According to DFT-r2SCAN, vacancy-ordered double perovskite rubidium hexachlorostannate in Fm-3m, No. 225 (-3% uniaxial strain parallel to [110]) has a static dielectric constant κ of 6.3.

Experimentally, unstrained SnO (tP4, P4/nmm) has a static permittivity of 9.72. At the PBE+D3(BJ) level, tin monoxide (SnO) in Pmn2₁, No. 31 (+1% (010) biaxial strain) shows a static dielectric constant κ of 14.6.

According to DFT-PBEsol, ordered Ga₀.₅Al₀.₅P in Pmc2₁, No. 26 (+1.2% uniaxial strain parallel to [001]) has a static dielectric constant κ of 11.6.

When ZnS (F-43m) is measured, the static permittivity is 8.9 (300 K, oscillator fit to infrared reflectivity). According to DFT-PBEsol, zinc-blende ZnS in F-43m has a static dielectric constant κ of 9.0.

At the DFT-PBEsol level, elpasolite Na₂LiAlH₆ (+1% uniaxial strain parallel to [110]) shows a static dielectric constant κ of 12.0.

Experiment gives unstrained BaZrO3 (Pm-3m) a static permittivity of 40 (ceramic, at 7 GHz). At the DFT-PBE level, cubic perovskite barium zirconate (-1% uniaxial strain parallel to [111]) (remark: doubtful) shows a static dielectric constant κ of 63.6.

According to DFT-PBE, ordered MgSe₀.₇₅S₀.₂₅ in Pm-3m, No. 221 has a static dielectric constant κ of 23.1.

According to DFT (LDA), Sc₂InAlN₄ in P2/m, No. 10 (-0.5% (001) biaxial strain) has a static dielectric constant κ of 45.6.

At the DFT-PBEsol level, hexagonal LaBr3 in P63/m (+1.2% biaxial strain in the (0001) plane) shows a static dielectric constant κ of 9.6.

At the DFT-PBEsol level, tetragonal yttrium oxychloride in P4/nmm, No. 129 shows a static dielectric constant κ of 16.8.

At the DFT-PBEsol level, dolomite-type CdMgC₂O₆ shows a static dielectric constant κ of 8.0.

At the DFT-PBE level, Mg3ZnO4 in Pm-3m shows a static dielectric constant κ of 13.8.

According to DFT-PBEsol, double perovskite cesium sodium scandium chloride in Fm-3m, No. 225 has a static dielectric constant κ of 8.4.

In the lab, unstrained NaBr (Fm-3m) shows a static permittivity of 5.99 (bulk). According to PBEsol+D3(BJ), rock-salt NaBr in Fm-3m (+1% uniaxial strain along [001]) has a static dielectric constant κ of 5.9.

As measured, unstrained MgF2 (P42/mnm) has a static permittivity of 5.1 (hundreds of MHz to tens of GHz). According to DFT-PBEsol, rutile magnesium fluoride (-3.6% biaxial strain in (001), no Poisson relaxation) has a static dielectric constant κ of 5.3.

At the DFT-PBEsol level, InGaAl2N4 in Cm (+2.4% uniaxial strain along [010]) shows a static dielectric constant κ of 10.3.

In experiments on unstrained LiH (Fm-3m), the static permittivity is 12.9 (298 K, 7Li isotope). According to DFT-PBEsol, rock-salt lithium hydride (shear strain of +5.4% between the [110] and [001] directions) has a static dielectric constant κ of 14.1.

At the DFT-PBEsol level, MgCdZnS₃ in P3m1, No. 156 shows a static dielectric constant κ of 8.5.

At the DFT-r2SCAN level, ordered Cd₀.₅Zn₀.₅S in P3m1, No. 156 (-3% (0001) biaxial strain) shows a static dielectric constant κ of 8.7.

At the DFT-PBEsol level, diaspore (HAlO₂) in Pnma, No. 62 shows a static dielectric constant κ of 9.0.

When unstrained La2O3 (P-3m1) is measured, the static permittivity is 30 (approximate). According to DFT-PBE, hexagonal lanthanum oxide (+2% strain along [0001], no Poisson relaxation) has a static dielectric constant κ of 34.9.

When YAlO3 (Pnma) is measured, the static permittivity is 16 (300 K, at 10 GHz). According to DFT-PBEsol, YAlO3 in R-3c has a static dielectric constant κ of 56.5.

According to DFT-PBEsol, lithium nitride hydride (Li₄NH) in I4₁/a, No. 88 (+2% biaxial strain in (100), no Poisson relaxation) has a static dielectric constant κ of 12.0.

Measurements on ZnO (P63mc) find a static permittivity of 8.5 (300 K). At the DFT-PBE level, ZnO in F-43m (remark: doubtful) shows a static dielectric constant κ of 11.6.